Crystal & Symmetry & Case & expt. & Method & Remark & Result \\
\hline
Zr$_2$TiAu & P4/mmm, #123 & - & - & r2SCAN meta-GGA & - & volume 20.0 Å³/atom \\
ordered Ba$_{0.5}$Ca$_{0.5}$AgAs & C2/m, #12 & - & - & r2SCAN meta-GGA & - & lattice constant a 7.879 Å; lattice constant b 4.550 Å; lattice constant c 8.323 Å; density 6.044 g/cm³; mean distance to the nearest neighbour 2.856 Å; mean distance from As to its 3 nearest neighbours 2.632 Å \\
Cs$_2$AuAs & Cmcm, #63 & - & - & HLE17 & - & calculated smallest direct gap 1.673 eV \\
Ni$_2$Ge & P6$_3$/mmc, #194 & -2% (0001) biaxial strain & unstrained Ni2Ge (NiAs type, P63/mmc): a = 3.95, c = 5.04 Å (composition may deviate from nominal) & r2SCAN meta-GGA & - & lattice constant a 3.900 Å; lattice constant c 5.113 Å; density 9.369 g/cm³; mean distance to the nearest neighbour 2.353 Å; shortest distance from Ge to its first shell of neighbours 2.252 Å; longest distance from Ge to its first shell of neighbours 2.589 Å \\
Ti$_2$Ni & I4/mmm, #139 & - & Ti2Ni (Fd-3m): volume 14.94 Å³/atom (diffraction) & DFT (PBEsol) & - & volume 14.1 Å³/atom \\
Ta$_2$O$_5$ & Pmmn, #59 & external pressure of 20 GPa & Ta2O5 (Pmmm) at ambient pressure: volume 12.73 Å³/atom (diffraction) & BEEF-vdW & - & volume 13.1 Å³/atom \\
Mg3Zn4O7 & R3m & - & - & rigid-ion Morse (force field) & without LO-TO splitting & top optical phonon 715 cm-1 \\
ordered Hf$_{0.5}$Zr$_{0.5}$O$_2$ & P2/c, #13 & - & - & PET-OMAD-S (machine-learned potential) & - & bulk modulus 178 GPa \\